{"compound": "MnP-type VAs", "method": "DFT (PBE)", "density of states within about 0.2 eV of the Fermi level [states/eV per atom]": 0.604}
{"compound": "γ-TiCu", "space_group": "P4/nmm", "system": "(100) surface, 6.2 Å film", "method": "DFT (PBE)", "mean distance to the nearest neighbour [Å]": 2.568, "distance between the film's outermost nuclei [Å]": 4.645, "shortest distance between two atoms [Å]": 2.548}
{"compound": "Al1 B4 Zr1", "space_group": "Pmmm, no. 47", "system": "neutral Zr-on-Al antisite defect, pure-element reservoirs, 24-atom supercell", "method": "DFT (PBE)", "formation energy [eV]": -2.95}
{"compound": "As1 P1 S6 V2", "space_group": "Cm, no. 8", "system": "sheet, 2-layer stack", "method": "PBE+D3(BJ)", "remark": "doubtful", "work function [eV]": 4.98}
{"compound": "Hf1 O4 W1", "space_group": "Cmmm, no. 65", "method": "DFT (PBEsol)", "density of states within about 0.4 eV of the Fermi level [states/eV per atom]": 0.624}
{"compound": "ordered WGe₀.₂₅Si₁.₇₅", "space_group": "Amm2, no. 38", "system": "substitutional As on the Si site (site 3 of 5), site fraction 1/14", "method": "PET-OMat-S (machine-learned potential)", "substitution energy [eV]": 1.11}
{"compound": "Ta3Mo", "space_group": "Fm-3m", "method": "PET-MAD-S 1.6 (machine-learned potential)", "shear modulus (Hill average) [GPa]": 55.30, "Young's modulus (Hill average) [GPa]": 148.9, "energy of mixing from Mo and Ta in the Im-3m structure [meV/atom]": -74.55, "Poisson's ratio (Hill average)": 0.346, "longitudinal speed of sound in a polycrystal [km/s]": 3.926, "transverse speed of sound in a polycrystal [km/s]": 1.905}
{"compound": "LuSiGeNbO8", "space_group": "I-4m2", "method": "DFT (PBE)", "elastic constant C33 [GPa]": 403.5, "elastic constant C44 [GPa]": 85.91, "highest zone-centre vibration of the computed cell [cm⁻¹]": 994.6, "energy of mixing from LuSi2NbO8 and LuGe2NbO8 in the I-4m2 structure [meV/atom]": -2.198, "Poisson's ratio (Hill average)": 0.301, "longitudinal speed of sound in a polycrystal [km/s]": 7.197}
{"compound": "SiGe", "space_group": "Pmna", "system": "(100) surface, 7.9 Å film, hydrogen-capped", "method": "DFT (PBE)", "electron affinity [eV]": 3.46}
{"compound": "gray As", "system": "sheet, 1 ML", "method": "rev-vdW-DF2", "electron affinity [eV]": 3.97}
{"compound": "C2 Ta1 V1", "space_group": "R3̄m, no. 166", "system": "neutral Ta vacancy, pure-element reservoirs, 28-atom supercell", "method": "DFT (PBE)", "formation energy [eV]": 4.15}
{"compound": "ordered In₀.₇₅Ga₀.₂₅Se₀.₇₅S₀.₂₅", "space_group": "P3m1, no. 156", "system": "substitutional P on the Se site (site 2 of 3), 1 in every 12, with -1.5% equibiaxial strain parallel to (0001) in the ordered crystal's frame", "method": "PBE+D3(BJ)", "remark": "doubtful: the moment doesn't fit the electron count, so bands are partly filled on this k-mesh", "calculated widest gap near the Fermi level [eV]": 0.597, "calculated gap between filled and empty levels [eV]": 0.000}
{"compound": "Ni4AuCuSn2", "space_group": "R-3m", "method": "DFT (PBEsol)", "lattice constant a [Å]": 4.233, "lattice constant c [Å]": 20.93}
{"compound": "B20 PtAl", "space_group": "P2₁3, no. 198", "method": "EAM (force field)", "volume [Å³ per atom]": 15.3}
{"compound": "BP", "space_group": "P63/mmc", "system": "sheet, 1 layer", "method": "DFT (PBEsol)", "ionization potential [eV]": 5.17}
{"compound": "MoReSe4", "space_group": "Cm", "method": "DFT-LDA", "remark": "doubtful: it includes the strain energy of another functional's geometry", "formation energy [eV per atom]": -0.44}
{"compound": "hexagonal YSi₂(112̄0) slab", "system": "t_film = 10.2 Å", "lab value": "bulk YSi2 (phase not stated): band gap = 0 eV (metallic, no gap)", "method": "WC", "calculated band gap [eV]": 0.00}
{"compound": "Li4 O3 S1", "space_group": "P3m1, no. 156", "method": "MACE-MPA-0 (machine-learned potential)", "volume [Å³ per atom]": 10.0}
{"compound": "Hf1 N2 O1 Zr1", "space_group": "Cm, no. 8", "method": "DFT (PBEsol)", "remark": "doubtful", "formation energy [eV per atom]": -2.26}
{"compound": "Cd2 Hg1 S2 Se1", "space_group": "P3m1, no. 156", "system": "neutral F at an interstitial site, cell size N_atoms = 24", "method": "DFT (PBEsol)", "remark": "doubtful", "net spin moment of the cell [μB]": 0.005, "largest spin moment on one atom [μB]": 0.000}
{"compound": "S7 Se1 Sn3 Ti1", "space_group": "Cm, no. 8", "system": "sheet, 2-layer stack", "method": "PET-OMat-S+D3(BJ) (machine-learned potential)", "cleavage energy [J/m²]": 0.37}
{"compound": "Co4 Rh1(110) slab", "space_group": "I4/m, no. 87", "system": "t_film = 7.9 Å", "method": "RPBE", "density of states within about 0.2 eV of the Fermi level [states/eV per atom]": 1.168, "spin polarisation near the Fermi level [%]": -59.77, "largest spin moment on one atom [μB]": 2.035}
{"compound": "ordered HgSe₀.₅Te₀.₅", "space_group": "R3m, no. 160", "system": "substitutional In on the Hg site (next to 3 Se and 1 Te), site fraction 1/14", "method": "LAK", "remark": "doubtful: it includes the strain energy of another functional's geometry", "substitution energy [eV]": -1.13}
{"compound": "Cu", "system": "(110) film, ~11 Å thick, outermost Cu replaced by Ag", "method": "r2SCAN meta-GGA", "work function [eV]": 4.11}
{"compound": "ordered PbTe₀.₂₅S₀.₂₅Se₀.₅(110) slab", "space_group": "P4mm, no. 99", "system": "t_film = 12.3 Å", "method": "DFT (PBEsol)", "calculated smallest direct gap [eV]": 0.717}
{"compound": "LaB2O4Br", "space_group": "P-1", "method": "MACE-MPA-0 (machine-learned potential)", "shear modulus (Hill average) [GPa]": 33.38, "Young's modulus (Hill average) [GPa]": 85.71, "highest zone-centre vibration of the computed cell [cm⁻¹]": 1406, "Poisson's ratio (Hill average)": 0.284, "longitudinal speed of sound in a polycrystal [km/s]": 5.042, "transverse speed of sound in a polycrystal [km/s]": 2.770}
{"compound": "Nb1 S6 W2", "space_group": "Cm, no. 8", "method": "PBE+D3(BJ)", "mean spacing of the layers [Å]": 5.903}
{"compound": "Li2TaNbO6", "space_group": "R3", "system": "Na substituting for Li (site 1 of 2), 1 in 8", "method": "DFT (PBE)", "lattice constant a [Å]": 5.246, "lattice constant c [Å]": 13.95, "mean distance from the doped site to its 6 nearest neighbours [Å]": 2.340, "change in volume per atom [%]": 2.204}
{"compound": "Al2O3", "space_group": "R3m", "lab value": "Al2O3 (R-3c): volume = 8.47 Å³/atom (diffraction)", "method": "r2SCAN meta-GGA", "volume [Å³ per atom]": 9.0}
{"compound": "Fe1 Ni2(100) slab", "space_group": "I4/mmm, no. 139", "system": "t_film = 5.0 Å", "method": "DFT (PBE)", "work function [eV]": 4.37}
{"compound": "Ag2 Au1", "space_group": "Cm, no. 8", "system": "neutral Au vacancy (site 2 of 4), cell size N_atoms = 36", "method": "DFT-LDA", "remark": "doubtful", "density of states within about 0.4 eV of the Fermi level [states/eV per atom]": 0.245}
{"compound": "B2 CoAl", "space_group": "Pm-3m", "system": "(110) surface, 8.0 Å film", "method": "SevenNet-0 (machine-learned potential)", "surface energy [J/m²]": 2.03}